formula & space group & case & experiment & theory & theoretical band gap Eg [eV] \\
\hline
C54 TiSi2 & Fddd & (001) surface, 10.6 Å film & bulk TiSi2 (face-centred orthorhombic, Fddd): band gap = 0 eV (a metal, no gap) & r2SCAN+D3(BJ) & 0.00 \\
Ni2Cu & P-3m1 & (11-20) surface, 3.8 Å film & - & PBE & 0.00 \\
Li3NbTe3S & No. 160 & - & - & PBEsol & 1.44 \\
modderite (cobalt arsenide) & - & (010) slab, 5.1 Å slab & bulk CoAs (Pnma): band gap = 0 eV (metallic, no gap) & PBEsol & 0.00 \\
ordered PbSe0.5Te0.5 & No. 99 & (110) slab, 12.7 Å slab & bulk PbSe0.5Te0.5 (alloy, Fm-3m): band gap = 0.3 eV (300 K, optical gap) & HSE06@PBE & 1.22 \\
MgZn5O6 & No. 115 & - & - & HSE06@PBE & 2.90 \\
Sr2HfZrO6 & I4/m & - & - & LDA & 3.96 \\
AlB3N4 & No. 156 & (11-20) slab, 4.1 Å slab & - & PBE & 1.72 \\
Au6CdZrSeS5 & No. 1 & - & - & PBE0@PBE & 1.80 \\
HfMoO5 & No. 31 & (100) slab, 5.7 Å slab & - & PBE0@PBE & 4.91 \\
CdHg3Te4 & P-43m & - & - & PBEsol0 & 1.04 \\
Sc2InGaN4 & P21/m & (010) surface, 6.3 Å film & - & r²SCAN & 1.04 \\